Computed values

RuIr8 (space group #139), uniaxial strain ∥ [100]: -3%; MACE-MPA-0 (machine-learned potential); volume 14 Å³/atom
Sn3S2Se4 (space group P-3m1), P-3m1 order with 33% unlike pairs; r²SCAN+D3(BJ); volume 25 Å³/atom
FeCu2 (space group #69); MACE-MPA-0 (machine-learned potential) (remark: not the ground state); volume 12 Å³/atom
C8H8N18O8 (space group #2), under biaxial strain of -1% in the (001) plane; r²SCAN+D3(BJ); volume 10 Å³/atom; vs measured: unstrained C8H8N18O8 (P-1): volume = 10.31 Å³/atom (85 K, diffraction)
TiSeS4 (space group P2/m), -1.2% biaxial strain in the (100) plane; r²SCAN+D3(BJ); volume 20 Å³/atom
Lu2N (space group P63mc); PET-OMat-S (machine-learned potential); volume 19 Å³/atom
LaZrN2 (space group #166), under biaxial strain of +0.75% in the (0001) plane; DFT (PBEsol); volume 14 Å³/atom
TaNb6Co6 (space group R-3m), +1.5% biaxial strain in the (10-10) plane; DFT (PBEsol); volume 14 Å³/atom
CdSn5Te6 (space group #12), under biaxial strain of +2% in the (001) plane; r2SCAN meta-GGA; volume 32 Å³/atom
alpha′-Ag3In (space group #221), uniaxial strain ∥ [110]: -1.2%; r2SCAN meta-GGA; volume 18 Å³/atom; vs measured: unstrained Ag3In (Pm-3m): volume = 17.79 Å³/atom (diffraction)
C4H12F4O2Se2Sn2 (space group #2), external pressure of 1.5 GPa; r²SCAN+D3(BJ); volume 11 Å³/atom
Cs2RbSbF6 (space group #225); DFT (PBEsol); volume 23 Å³/atom
Ba2HfS4 (space group #55); PET-OMAD-S (machine-learned potential); volume 27 Å³/atom
Ni2In (space group P-3m1); mBEEF; volume 13 Å³/atom; vs measured: Ni2In (P63/mmc): volume = 13.56 Å³/atom (diffraction)
LaNbS4 (space group #88); SevenNet-0 (machine-learned potential); volume 25 Å³/atom
Ta2Nb2VN5 (space group #187), under biaxial strain of +3% in the (0001) plane; r2SCAN meta-GGA; volume 11 Å³/atom
C24H12Cl4N4O2S8 (space group #2), external pressure of 2 GPa; r²SCAN+D3(BJ); volume 12 Å³/atom; vs measured: C24H12Cl4N4O2S8 (P-1) at ambient pressure: volume = 13.26 Å³/atom (293 K, diffraction)
Zr4GaSi (space group #97), external pressure of 1.5 GPa; optPBE-vdW; volume 20 Å³/atom
Au5Zn3 (space group #123), external pressure of 20 GPa; DFT (PBEsol); volume 14 Å³/atom
ordered Ga0.25Sc0.75N (space group #44); r2SCAN meta-GGA; volume 13 Å³/atom
Ni7Ag (space group Fm-3m); HSE06 hybrid DFT (remark: doubtful); volume 12 Å³/atom
Rb2CoF6 (space group #225), uniaxial strain ∥ [001]: -3.6%; MACE-MPA-0 (machine-learned potential); volume 18 Å³/atom; vs measured: unstrained Rb2CoF6 (Fm-3m): volume = 16.82 Å³/atom (diffraction)
Ba2ZrS2Te2 (space group #139), uniaxial strain ∥ [001]: -1.5%; HSE06 hybrid DFT; volume 31 Å³/atom
La2RhIn4Ge2 (space group #139); HSE06 hybrid DFT; volume 24 Å³/atom
USb (space group P63/mmc), started as wurtzite; PET-OMat-S (machine-learned potential); volume 39 Å³/atom; vs measured: USb (Fm-3m): volume = 29.66 Å³/atom (diffraction)
S (space group #63); r²SCAN+D3(BJ); volume 24 Å³/atom; vs measured: S (Fddd): volume = 25.52 Å³/atom (diffraction)
Ge2N2O (space group #44), under biaxial strain of +2% in the (100) plane; DFT (PBEsol); volume 14 Å³/atom; vs measured: unstrained Ge2N2O (Cmc21): volume = 13.68 Å³/atom (diffraction)
ordered Ta1.5Nb0.5Mo (space group #139); SG4; volume 17 Å³/atom
Sc6As4TeS (space group #12), uniaxial strain ∥ [001]: -1%; r2SCAN meta-GGA; volume 21 Å³/atom
Ru7Ir (space group #123); DFT (PBEsol); volume 14 Å³/atom
SrRuO3 (space group #186), external pressure of 10 GPa; DFT (PBEsol); volume 12 Å³/atom; vs measured: SrRuO3 (Pnma) at ambient pressure: volume = 12.08 Å³/atom (diffraction)
Ag2Ge4O9 (space group #29); SevenNet-0 (machine-learned potential); volume 13 Å³/atom